{"compound": "ordered Ge0.5SiSn0.5C", "space_group": "P3m1", "method": "GGA-PBEsol", "formation energy [eV per atom]": 0.47}
{"compound": "Pt2Mo-type Ni2V", "system": "+2% uniaxial strain along [001]", "method": "MEAM (force field)", "remark": "doubtful: it relaxed to a cell whose proportions differ from the given one's by over 8%", "lowest optical phonon at the zone centre (negative if imaginary) [cm⁻¹]": 218.1}
{"compound": "silver scandium telluride (AgScTe2)", "space_group": "P-4m2", "method": "HSE", "calculated smallest direct gap [eV]": 2.613}
{"compound": "Cd3Zn2S4Te", "space_group": "R3m", "method": "HISS", "volume [Å³ per atom]": 24.6}
{"compound": "ScFe2In", "space_group": "Fm-3m", "method": "r²SCAN", "remark": "doubtful", "formation energy [eV per atom]": 0.08}
{"compound": "Ga2PoTe4", "space_group": "I4/m", "method": "GGA-PBEsol", "elastic constant C13 [GPa]": 9.60, "elastic constant C33 [GPa]": 63.57, "elastic constant C44 [GPa]": 17.11, "Poisson's ratio (Hill average)": 0.164, "longitudinal speed of sound in a polycrystal [km/s]": 2.668, "transverse speed of sound in a polycrystal [km/s]": 1.692}
{"compound": "intermetallic BaCdPt2Al", "space_group": "I-4m2", "method": "HSEsol", "remark": "without LO-TO splitting", "highest zone-center phonon [cm⁻¹]": 225}
{"compound": "hafnium silicate", "space_group": "I-4m2", "method": "GGA-PBEsol", "remark": "without LO-TO splitting", "highest zone-center phonon [cm⁻¹]": 796, "measured": "HfSiO4 (I41/amd): highest zone-centre phonon = 1018 cm⁻¹ (Raman spectroscopy)"}